Simulation summary

1. Nb4CoPtAl6 (space group P-3m1): LAK electronic DOS in a window of about ±0.4 eV centered on the Fermi energy 0.534 states/eV per atom
2. MgSiB4 (space group Cmmm): HSE06 electronic DOS in a window of about ±0.4 eV centered on the Fermi energy 0.121 states/eV per atom
3. Ba4Zn6TlGaSn8 (space group I-42m, #121): r²SCAN+SOC electronic DOS in a window of about ±0.4 eV centered on the Fermi energy 0.257 states/eV per atom
4. SnGeSi7C3 (space group Cm, #8), -4.5% biaxial strain in the (001) plane, other dimensions held: PBEsol electronic DOS in a window of about ±0.4 eV centered on the Fermi energy 0.225 states/eV per atom, ΔE vs. the undeformed cell 54.21 meV/atom, mean in-plane stress (negative in compression) -13.27 GPa
5. VWO4 (space group Pmc21, #26): r²SCAN-L electronic DOS in a window of about ±0.4 eV centered on the Fermi energy 0.348 states/eV per atom, DOS spin polarization near EF 49.06 %, maximum local spin moment 1.714 Bohr magnetons
6. Mn2Ga5 (space group P4/mbm, #127): HSE06 electronic DOS in a window of about ±0.4 eV centered on the Fermi energy 0.348 states/eV per atom, DOS spin polarization near EF -12.91 %, maximum local spin moment 3.743 Bohr magnetons [measured: ordered moment = 1.777 μB (for Mn, neutron diffraction)]
7. TaW2Mo13 (space group P4/mmm, #123): HSE06 (remark: doubtful) electronic DOS in a window of about ±0.4 eV centered on the Fermi energy 0.422 states/eV per atom
8. MnFe5CoGe (space group Cm, #8): PBEsol electronic DOS in a window of about ±0.4 eV centered on the Fermi energy 1.033 states/eV per atom, DOS spin polarization near EF 6.11 %, maximum local spin moment 2.395 Bohr magnetons, energy difference ΔE with respect to the Pm ordered configuration 4.578 meV/atom
9. Y4CoRhPd (space group P2/m, #10): LDA electronic DOS in a window of about ±0.4 eV centered on the Fermi energy 0.625 states/eV per atom
10. Y3Co7Au2 (space group R-3m, #166): r²SCAN+rVV10 electronic DOS in a window of about ±0.4 eV centered on the Fermi energy 0.790 states/eV per atom, DOS spin polarization near EF -50.39 %, maximum local spin moment 1.726 Bohr magnetons
11. WMo3O8 (space group Immm): PBEsol electronic DOS in a window of about ±0.4 eV centered on the Fermi energy 0.302 states/eV per atom
12. Mn5Ir (space group Cmmm, #65): PBEsol+SOC electronic DOS in a window of about ±0.4 eV centered on the Fermi energy 1.150 states/eV per atom, maximum local spin moment 3.146 Bohr magnetons, maximum absolute m_orb over all atomic sites 0.047 Bohr magnetons
13. Ba5Mg6 (space group P-6m2): PBEsol electronic DOS in a window of about ±0.4 eV centered on the Fermi energy 1.020 states/eV per atom, modulus of rigidity (Hill average) 8.56 GPa, Young's modulus E in the Hill approximation 22.14 GPa, elastic tensor component C11 32.01 GPa, elastic tensor component C12 10.48 GPa, elastic tensor component C13 9.43 GPa
14. ThMn2Si2 (space group I4/mmm, #139), spins 120° spiral: PBEsol electronic DOS in a window of about ±0.4 eV centered on the Fermi energy 0.654 states/eV per atom, maximum local spin moment 1.628 Bohr magnetons, energy relative to the ferromagnetically initialized state -17.84 meV per Mn atom [measured: ThMn2Si2 (tetragonal, I4/mmm): ordered moment = 1.75 μB (for Mn)]
15. Y3PS2 (space group C2/m, #12), C2/m order: optB88-vdW electronic DOS in a window of about ±0.4 eV centered on the Fermi energy 0.369 states/eV per atom
16. CuInSbO4 (space group Imma, #74): PBEsol+D3(BJ) electronic DOS in a window of about ±0.4 eV centered on the Fermi energy 0.260 states/eV per atom